{"formula": "Pt2CuAl", "sg": "P4/mmm", "xc": "r2SCAN+rVV10", "ρ_0λ within the basal plane [10⁻¹⁶ Ω m²]": 23.75, "ρ_0λ along c [10⁻¹⁶ Ω m²]": 15.39}
{"formula": "Hf5In", "sg": "P4/mmm", "xc": "N12", "volume [A^3/atom]": 21.4}
{"formula": "MgTiAgIn", "sg": "P4mm", "xc": "AM05", "ΔH_f [eV atom⁻¹]": -0.11}
{"formula": "Pd5Ag3", "sg": "Cmmm", "case": "-0.8% strain applied along the [010] axis", "xc": "PBEsol", "remark": "without LO-TO splitting", "ω_max(Γ) [1/cm]": 214}
{"formula": "SnTe", "sg": "P3m1", "xc": "LAK", "remark": "doubtful: it includes the strain energy of another functional's geometry", "ΔH_f [eV atom⁻¹]": -0.14, "measured": "SnTe (Fm-3m): formation enthalpy -60.6 kJ/mol (give or take 0.043, at 298 K, by mass spectrometry of the vapour)"}
{"formula": "MgAu2SiSe4", "sg": "Pmn21", "xc": "PBEsol", "electron effective mass [m₀]": 0.39}
{"formula": "Sn3Pb3Si2", "sg": "P3m1", "case": "(0001) in-plane biaxial strain of +1%, no out-of-plane cell relaxation", "xc": "SCAN", "calculated electronic band gap [eV]": 0.00}
{"formula": "Ti2Se3", "sg": "R-3c", "xc": "r2SCAN", "remark": "without LO-TO splitting", "ω_max(Γ) [1/cm]": 315}
{"formula": "W7Cu", "sg": "C2/m", "xc": "PBEsol", "DOS near E_F (about ±0.2 eV) [states/eV per atom]": 0.498, "polycrystalline shear modulus in the Voigt-Reuss-Hill approximation [GPa]": 122.4, "Young's modulus E in the Hill approximation [GPa]": 323.1, "Poisson's ratio (Voigt–Reuss–Hill average)": 0.320, "isotropic aggregate V_P [km/s]": 5.021, "polycrystalline shear wave velocity [km/s]": 2.585}
{"formula": "Ca2Zn3SSe4", "sg": "R3m", "xc": "PBEsol", "electron effective mass [m₀]": 0.16}
{"formula": "TaNbSi2As2", "sg": "P4mm", "xc": "PET-OMat-S (machine-learned potential)", "bulk modulus B_0 [GPa]": 158}
{"formula": "Ga4As3Sb", "sg": "P3m1", "xc": "PBEsol+D3(BJ)", "volume [A^3/atom]": 23.4}
{"formula": "Mo3S3Se2Te", "sg": "Cm", "case": "+0.75% isotropic strain within the (001) plane", "xc": "GFN1-xTB (tight binding)", "remark": "doubtful: it relaxed to a cell whose proportions differ from the given one's by over 8%", "volume [A^3/atom]": 19.1}
{"formula": "ScRh3", "sg": "Pm-3m", "xc": "BEEF-vdW", "minimum optical phonon frequency ω_min at the Γ point (imaginary modes negative) [1/cm]": 150.4}
{"formula": "CsRb3Fe2O4", "sg": "Amm2", "xc": "r2SCAN", "volume [A^3/atom]": 23.7}
{"formula": "MgAg2TiSe4", "sg": "I-4", "xc": "r2SCAN", "hole effective mass m_h* harmonically averaged over directions [m₀]": 1.000, "polycrystalline shear modulus in the Voigt-Reuss-Hill approximation [GPa]": 10.86, "Young's modulus E in the Hill approximation [GPa]": 30.44, "elastic modulus C11 [GPa]": 63.74, "elastic modulus C12 [GPa]": 46.22}
{"formula": "In3AlSe6", "sg": "Cm", "xc": "rVV10", "ΔH_f [eV atom⁻¹]": -0.54}
{"formula": "In3BiTe4", "sg": "I4/mmm", "xc": "r2SCAN", "unit-cell parameter a [Å]": 6.306, "c-axis length [Å]": 12.75, "mass per unit volume [g cm⁻³]": 6.969, "⟨d_NN⟩ [Å]": 3.153}
{"formula": "YSH", "sg": "P63/mmc", "case": "+2% isotropic strain within the (11-20) plane", "xc": "HSE06", "ε_zz (z normal to the (11-20) plane) [%]": -0.885}
{"formula": "cubic cesium cadmium trichloride", "sg": "Pm-3m", "case": "(001) in-plane biaxial strain of +4.5%, no out-of-plane cell relaxation", "xc": "r2SCAN", "⟨d_NN⟩ [Å]": 2.912, "smallest first-neighbour distance of chlorine [Å]": 2.630, "longest Cl bond length in the first coordination shell [Å]": 2.748}
{"formula": "LaNi2PO", "sg": "Cmcm", "xc": "PET-MAD-S 1.6 (machine-learned potential)", "minimum optical phonon frequency ω_min at the Γ point (imaginary modes negative) [1/cm]": 84.73}
{"formula": "Hf4SSe7", "sg": "P3m1", "xc": "r2SCAN+D3(BJ)", "volume [A^3/atom]": 24.8}
{"formula": "RbScGeBr5Cl", "sg": "P1", "xc": "r2SCAN", "highest Γ-point phonon frequency of the simulation cell [1/cm]": 284.4, "mixing energy relative to RbScGeCl6 and RbScGeBr6 in the P312 structure [meV atom⁻¹]": -0.960}
{"formula": "Sr2Ga2Si2PN5", "sg": "P1", "xc": "PBEsol", "static dielectric constant": 14.6}